According to r²SCAN, AgInSnS4 (Imma) has a band gap's slope at 300 K (by vibrations at a fixed lattice) of -0.36 meV/K, a band gap's zero point shift (by vibrations at a fixed lattice) of -94 meV and a band gap's shift at 300 K (by vibrations at a fixed lattice) of -162 meV. According to r²SCAN, Sr2PdPt3Al4 (P-4m2) has a superconducting gap of 0.047 meV, a London penetration depth of 52 nm, a coherence length of 1800 nm, a Sommerfeld coefficient with phonon enhancement of 16 mJ/(K² mol of formula units), a states of both spins at Fermi level of 0.46 per eV per atom and a plasma energy of 4.6 eV. According to HSE06 + SOC, p-type carriers in SnO(SO4) (C2/c) (remark: The holes are so heavy that they may hop rather than move in bands, which the calculation assumes) has a highest power factor over relaxation time (300 K) of 14 ×10¹⁰ W/(m K² s), a highest power factor over relaxation time (600 K) of 14 ×10¹⁰ W/(m K² s) and a highest power factor over relaxation time (900 K) of 14 ×10¹⁰ W/(m K² s). At the r²SCAN level, Sr2InF7 (P2_1/c) shows a nearest neighbours (In–F) of 2.10 Å and a nearest neighbours (Sr–F) of 2.45 Å. At the r²SCAN level, alpha-cristobalite SiO2 (P41212) (remark: without LO-TO splitting) shows a highest zone-center phonon frequency of 1199 cm-1. Measurements on SiO2 (P41212) find a highest zone-centre phonon of 1196 cm⁻¹ (powder, infrared spectroscopy). According to r²SCAN, Ag3Ge5P6 (I-43m) (remark: signs depend on the cell's orientation) has a second-harmonic coefficient (d14) of -16.0 pm/V. At the HSE06 level, Sr7Sn(BO3)6 (R-3) shows an electronic permittivity of 2.88, a refractive index of 1.70, a birefringence of 0.009, a reflectance below the gap of 0.067 and an electronic polarisability of 38.1 Å³ per formula unit. According to r2SCAN+rVV10, NaB3H8 (sodium octahydridotriborate) (Pmn2_1) (remark: without LO-TO splitting) has a highest zone-center phonon frequency of 2545 cm-1.